First-principles data

With WC, we obtain for the Ti-Nb-Ru compound TiNbRu2 in P4/mmm, no. 123 (+2% biaxial strain in the (001) plane) a density of electronic states g(E) within roughly 0.2 eV on either side of the Fermi level of 0.918 states/eV per atom and an average electron speed at the Fermi level of 3.489 10⁵ m/s.
Calculations on Al3NPSb in P3m1 with PET-MAD-S 1.6 (machine-learned potential) yield a lowest zone-center optical phonon frequency (negative if imaginary) of 67.76 cm^-1.
With PBE, we obtain for Al1 Ni2 O6 Sb1 in R3, no. 146 (+2% biaxial strain in the (0001) plane) an effective mass of electrons of 0.35 m_e.
Calculations on the vanadium niobium telluride VNbTe4 in P-6m2, no. 187 with LDA yield a density of electronic states g(E) within roughly 0.2 eV on either side of the Fermi level of 0.750 states/eV per atom, a spin polarization ratio near the Fermi energy of -16.72 % and a largest local magnetic moment (spin contribution) of 0.839 μB.
Calculations on Sb2 Te3 in Pnma, no. 62 with PBE+D3(BJ) yield a hole effective mass (harmonic mean over directions) of 1.282 m_e. In the lab, Sb2 Te3 (trigonal, R-3m) shows a hole mass of 0.34 m_e (density-of-states).
With PET-OMAD-S (machine-learned potential), we obtain for the tin lead germanide SnPbGe2 in P-4m2, no. 115 (-3% uniaxial strain along [001]) an atomic volume of 29.9 A^3/atom.
Calculations on Co2Al5 in P63/mmc with PBEsol yield an atomic volume of 13.5 A^3/atom. In the lab, it shows a volume of 13.67 Å³/atom (diffraction).
Calculations on Al1 In1 P1 Sb1 in Pmm2, no. 25 (+2.4% uniaxial strain along [001]) with PBEsol yield an atomic volume of 27.2 A^3/atom.
Calculations on rocksalt TaC with r2SCAN+SOC yield a density of electronic states g(E) within roughly 0.2 eV on either side of the Fermi level of 0.303 states/eV per atom and an average electron speed at the Fermi level of 9.938 10⁵ m/s.
With PBEsol, we obtain for LiScO2 in P41212 (remark: without LO-TO splitting) a maximum zone-center phonon frequency (no LO-TO splitting) of 693 cm^-1.
Calculations on Ni3Sb in Pmmn with PBE yield an atomic volume of 13.3 A^3/atom. In experiments on it, the volume is 13.02 Å³/atom (diffraction).
Calculations on C3 Ge2 Pb1 Si4 in P3m1, no. 156 with r²SCAN yield a formation energy of 0.08 eV/atom.
With PBEsol, we obtain for the barium zirconium tin oxide BaZrSn2O7 in Imma, no. 74 a ρ_calc of 6.499 g/cm^3, an average nearest-neighbor distance ⟨d_NN⟩ of 2.110 Å, a cell length a of 7.235 Å, a lattice constant b of 7.526 Å, a lattice constant c of 10.85 Å and a mean Sn-site bond distance (CN = 6) of 2.079 Å.
Calculations on the gallium phosphide GaP in F-43m, no. 216 (on the lattice of InP) with GFN1-xTB (tight binding) yield a modulus of rigidity (Hill average) of 28.15 GPa, a polycrystalline Young's modulus (Hill) of 64.21 GPa, a C11 of 62.91 GPa, a C12 of 13.17 GPa, a C44 of 30.59 GPa and a polycrystalline Poisson's ratio ν (Hill average) of 0.140. As measured, unstrained GaP (zincblende, F-43m) has a shear modulus of 58 GPa (isotropic polycrystal average), a Young's modulus of 142.9 GPa (isotropic polycrystal average) and a Poisson's ratio of 0.307.
Calculations on Cd1 Hg1 S1 Se1 in R3m, no. 160 with LDA yield an atomic volume of 26.1 A^3/atom.
With PET-OMat-S (machine-learned potential), we obtain for the aluminum gallium telluride Al3GaTe4 in I422, no. 97 (at 3 GPa) an atomic volume of 25.9 A^3/atom.